Computed values

In the lab, GeTe (R3m) shows an electron affinity of 4.2 eV (2e+20 carriers per cm³, from Al-Al2O3-GeTe junction, tunnelling). At the DFT-HSE06 level, a sheet of GeTe [R-3m] (2 layers) shows an electron affinity of 3.85 eV.

As measured, bulk Ba2V2O7 (P-1) has a band gap of 3.09 eV (powder, UV-visible absorption edge). At the vdW-DF3-opt2 level, the (110) surface of Ba2V2O7 [C2/m] (6.2 Å film) shows a calculated band-gap energy of 3.33 eV.

According to DFT-r2SCAN, a neutral Ir-on-Al antisite defect in Hf3IrAu2Al3 [P31m] (27-atom simulation cell) has an avg. 1NN radial relaxation around the defect (+ outward, − inward) of -0.032 Å and a max. displacement of host atoms of 0.217 Å.

According to r2SCAN+SOC, the (11-20) surface plane of MgPb2Sn2S5 [R3m] (t_film = 8.0 Å) has a calculated band-gap energy of 1.44 eV.

According to DFT (LDA), Bi substituting for S (site 3 of 3) in Cu2ZnSnS4 [Pmn21] (1 in 16) has a calculated gap between the highest occupied and lowest unoccupied levels of 0.000 eV.

According to DFT-r2SCAN, Zr2PtPdAl2 [Amm2] has an a-axis lattice constant of 5.790 Å, a unit cell dimension b of 4.536 Å, a unit-cell edge length c of 7.861 Å, a mass density of 8.653 g/cm^3, an average nearest-neighbour interatomic distance of 2.707 Å and a mean nearest-neighbour (NN) distance of aluminum for a coordination number of 11 of 2.873 Å.

At the DFT-PBEsol level, the (010) surface plane of CuGaSTe [Cc] (t_film = 4.0 Å) shows an electron affinity of 3.73 eV.

According to MACE-MPA-0 (machine-learned potential), IrIn2O6 [P4_2/mnm] has a B_0 of 152 GPa.

According to PBEsol+DMFT, ScFeZn4 [F-43m] has a largest local d moment surviving at long times in the paramagnet of 1.208 μ_B and a largest instantaneous d-electron local moment of 2.036 μ_B.

According to r2SCAN+SOC, the (001) surface of Rh5In6 [Immm] (20.3 Å film) (remark: doubtful: it includes the strain energy of another functional's geometry) has a surface energy of 1.13 J/m^2.

According to DFT-PBEsol, Ni7Zn3 [C2/m] has an electronic density of states near the Fermi level (within about 0.4 eV) of 1.099 states/eV per atom, a spin polarization ratio near the Fermi energy of -24.17 % and a largest atomic spin magnetic moment of 0.311 μ_B.

According to DFT-PBEsol, the (11-20) surface plane of CoPdNi3 [R3m] (t_film = 6.3 Å) has a net magnetization of 0.84 μ_B/atom.